First-principles data

| formula | space group | case | theory | remark | result | measured |
|---|---|---|---|---|---|---|
| CNbTa | P3m1 | (11-20)-oriented surface, 7.8 Å slab | PET-MAD-S 1.6 (machine-learned potential) | - | γ_surf 3.6 J/m² | - |
| rock-salt ScN | Fm-3m | (110) surface, 6.3 Å film | AM05 | - | CBM depth below vacuum 2.2 eV | - |
| In3La | Pm-3m | (111)-oriented surface, 5.4 Å slab | PBEsol | - | γ_surf 0.8 J/m² | - |
| monoclinic O2Zr | P2_1/c | - | PBE | - | average volume per atom 12 Å³/atom | volume 11.88 Å³/atom (diffraction) |
| niningerite (MgS) | - | (110)-oriented surface, 3.7 Å slab | PBEsol+D3(BJ) | - | CBM depth below vacuum 3.0 eV | - |
| Pd4Se | P-42_1c | (001)-oriented surface, 8.5 Å slab | r2SCAN | - | γ_surf 1.3 J/m² | - |
| O4WZn | - | (001)-cut slab, ≈7 Å thick, O → S substitution at the outermost O sites | PBEsol | - | CBM depth below vacuum 5.0 eV | - |
| α-MoNa2O4 | - | - | HSE06@PBE | - | calculated maximum gap around the Fermi energy 6.290 eV; calculated gap between the highest occupied and lowest unoccupied levels 6.290 eV | optical gap 4.57 eV (absorption edge from [F(R)hv]^2 plot, UV-Vis diffuse reflectance) |
| Al2Ba3Si2 | Immm | - | PBEsol | - | lattice parameter along the a axis 4.269 Å; b 5.019 Å; unit-cell parameter c 19.89 Å | a = 4.204, b = 5.081, c = 19.57 Å (diffraction, on the paper's own axes) |
| C2MoTa2Ti | P3m1 | Ti-site Nb, on 1 of 4 sublattice sites | r2SCAN | - | electronic DOS in a window of about ±0.4 eV centered on the Fermi energy 0.417 states/eV per atom | - |
| ordered Hf0.75Zr0.25SiSe | I4mm | - | PET-OMAD-S+D3(BJ) (machine-learned potential) | - | polycrystalline transverse sound velocity 3.163 km/s; Θ_D (elastic) 405.1 K | - |
| ordered Ta0.5Nb0.5Sb | Imm2 | (100)-oriented surface, 7.3 Å slab | PBEsol | - | work function Φ 4.6 eV | - |
| MgCdZn2O4 | Amm2 | - | r2SCAN+rVV10 | - | calculated lowest direct band-gap energy E_dir 1.117 eV | - |
| S2W | - | W-site vanadium in a sheet, on 1 of 12 sublattice sites | LDA | - | calculated maximum gap around the Fermi energy 1.564 eV; calculated gap between the highest occupied and lowest unoccupied levels 0.000 eV | - |
| In2TeSe | R3m | sheet, 2 layers | MACE-MPA-0+D3(BJ) (machine-learned potential) | - | energy of cleavage 0.3 J/m² | - |
| Na2Au2TeSe | P4mm | - | PBEsol | - | lattice parameter along the a axis 4.338 Å; unit-cell parameter c 7.257 Å; volumetric mass density 7.860 g/cm3; average distance from each atom to its closest neighbor 2.897 Å; average distance d_avg from Au to the 12 nearest atoms 3.031 Å | - |
| CaGa2 | P6_3/mmc | (11-20)-oriented surface, 9.0 Å slab | PBE | - | γ_surf 1.0 J/m² | - |
| Nb2O5 | Pmmn | - | HSE06@PBE | - | calculated lowest direct band-gap energy E_dir 4.791 eV | Nb2O5 (orthorhombic, Pbam): band gap 3.5 eV |
| SiTi | - | (010)-cut slab, ≈8-Å-thick layer | PBEsol | - | calculated E_g 0.0 eV | - |
| ordered Ge0.5Si2.5N4 | I-4 | N-site C (next to 1 Ge and 2 Si), on 1 of 16 sublattice sites | HSE06@PBE | - | calculated gap between the highest occupied and lowest unoccupied levels 2.271 eV; total spin magnetic moment of the cell 1 Bohr magnetons; maximum spin magnetic moment on a single atom 0.228 Bohr magnetons | - |
| AsNbP | C2/m | (100)-oriented surface, 15.8 Å slab | PET-OMAD-S (machine-learned potential) | - | γ_surf 2.2 J/m² | - |
| CCr2NNb2 | P4mm | (110)-oriented surface, 6.4 Å slab | PBEsol | doubtful | average distance from each atom to its closest neighbor 2.011 Å; z_max − z_min of the slab's atomic positions 4.678 Å; minimum atomic pair distance r_min 1.934 Å | - |
| InTe | P-6m2 | neutral vacant Te site (site 1 of 2), supercell of 32 atoms, under tellurium-rich conditions | SevenNet-0+D3(BJ) (machine-learned potential) | - | E_f 1.6 eV | - |
| rock-salt CaSe | Fm-3m | (001)-oriented surface, 14.7 Å slab | HSE06@PBE | - | calculated lowest direct band-gap energy E_dir 3.204 eV | bulk CaSe (Fm-3m): smallest direct gap 4.9 eV |
| ordered GaSe0.625S0.375 | P1 | S-site Br (site 2 of 3), on 1 of 6 sublattice sites | PBE+D3(BJ) | doubtful: the moment doesn't fit the electron count, so bands are partly filled on this k-mesh | total spin magnetic moment of the cell 0.704 Bohr magnetons; maximum spin magnetic moment on a single atom 0.037 Bohr magnetons | - |
| As4Si3 | P-43m | - | PBE+D3(BJ) | - | calculated maximum gap around the Fermi energy 0.268 eV; calculated gap between the highest occupied and lowest unoccupied levels 0.268 eV | - |
| GaSb | - | (110)-cut slab, ≈9-Å-thick layer | PBEsol | - | lattice parameter along the a axis 4.322 Å; b 6.112 Å; average distance from each atom to its closest neighbor 2.639 Å; thickness between the outermost atoms 7.083 Å | - |
| Hg3S2Se3TeZn3 | P31m | - | r2SCAN+rVV10 | - | Θ_D (elastic) 192.5 K | - |
| ordered Zr0.5Ti0.5O2 | I-4m2 | (100)-oriented surface, 5.9 Å slab | PBE | - | CBM depth below vacuum 4.0 eV | - |
| AgIn4Ni | I422 | - | PBEsol | doubtful: it includes the strain energy of another functional's geometry | ΔE_mix vs. I4/mcm AgIn2 and I4/mcm NiIn2 46.12 meV/atom | - |
| NbSSe7W3 | P3m1 | neutral W antisite on the Se site (site 7 of 7), 36-atom simulation cell | rev-vdW-DF2 | - | electronic DOS in a window of about ±0.4 eV centered on the Fermi energy 0.291 states/eV per atom | - |
| Mg2Zn2SnSiO8 | Imm2 | - | MACE-MPA-0 (machine-learned potential) | - | average volume per atom 11 Å³/atom | - |